In experiments on Mo2Se3Te (alloy, P63/mmc), the optical gap is 1.42 eV (1 layer, photoluminescence peak). Calculations on Mo₂Se₃Te [#156] (under biaxial strain of -0.75% in the (0001) plane) with HSE06@PBE yield a computed band gap of 1.02 eV. Calculations on Pt₃Sc [#221] (with the lattice vectors of YPt₃) with PW91 yield a computed band gap of 0.00 eV. Calculations on Cu₅Ni₂ [#166] (under biaxial strain of -1.2% in the (0001) plane) with DFT-r2SCAN yield a computed band gap of 0.00 eV. Calculations on GeHf₂O₈Si [#35] with HSE03 yield a computed band gap of 4.32 eV. With HSE06@PBE, we obtain for GaAlBP3 [P3m1] a computed band gap of 1.61 eV. As measured, unstrained N4Si3 (amorphous) has a band gap of 5.0 eV (approximate value). Calculations on beta-N₄Si₃ ((0001) in-plane biaxial strain of +2.25%, no out-of-plane cell relaxation) with HSE06@PBE yield a computed band gap of 5.70 eV. Calculations on MoTe₄W [#187] with rev-vdW-DF2 yield a computed band gap of 0.69 eV. With r2SCAN+rVV10, we obtain for shandite-type Pb₂Pd₃Se₂ a computed band gap of 0.00 eV. Calculations on MoSeTe [#187] ((0001) in-plane biaxial strain of +1.5%, no out-of-plane cell relaxation) with PBE+D3(BJ) yield a computed band gap of 0.45 eV. In experiments on unstrained SnS1.25Se0.75 (alloy, P-3m1), the optical gap is 1.71 eV (300 K, piezoreflectance). Calculations on S₅Se₃Sn₄ [#8] (under biaxial strain of -3% in the (001) plane) with HSE06@PBE yield a computed band gap of 1.08 eV. Experimentally, unstrained SeZn (wurtzite, P63mc) has a band gap of 2.83 eV (300 K). With PBEsol+D3, we obtain for hexagonal SeZn (under biaxial strain of +2.4% in the (101̄0) plane) a computed band gap of 1.25 eV. Calculations on NiRu₁₁ [#25] with DFT-PBE yield a computed band gap of 0.00 eV. Calculations on Hg₃Se₈Zn₅ [#6] with DFT-PBE yield a computed band gap of 0.00 eV. With GFN1-xTB (tight binding), we obtain for C₅GeSi₄ [#156] (with the lattice vectors of SnSi₄C₅) a computed band gap of 2.11 eV. Calculations on Ge₃S₂Se₂Sn [#6] ((001) in-plane biaxial strain of +2.4%, no out-of-plane cell relaxation) with PBE0@PBE yield a computed band gap of 2.15 eV. With DFT-PBEsol, we obtain for Ag₆MgZn [#123] a computed band gap of 0.00 eV. Calculations on Cl₆CsLiPb₂ [#123] (at p = 4.5 GPa) with HSE06@PBE yield a computed band gap of 2.64 eV. Calculations on an ultrathin sheet of BiSbTe₃ with DFT-PBEsol yield a computed band gap of 0.78 eV. With RPBE, we obtain for Al₃AsGa₃P₅ [#1] (+4.5% [100]/[001] shear strain) a computed band gap of 1.32 eV. Calculations on Hf₂O₈TaW [#35] with DFT-r2SCAN yield a computed band gap of 0.00 eV. With HSE03, we obtain for BaS₃V [#194] a computed band gap of 0.00 eV. Calculations on AuInO [#67] (under biaxial strain of -1.5% in the (001) plane) with DFT-PBE yield a computed band gap of 0.00 eV. With DFT-PBE, we obtain for HfSi₄Ti [#22] (at p = 5 GPa) a computed band gap of 0.00 eV. With DFT-PBE, we obtain for In₃Pt₂Sc [#160] a computed band gap of 0.00 eV.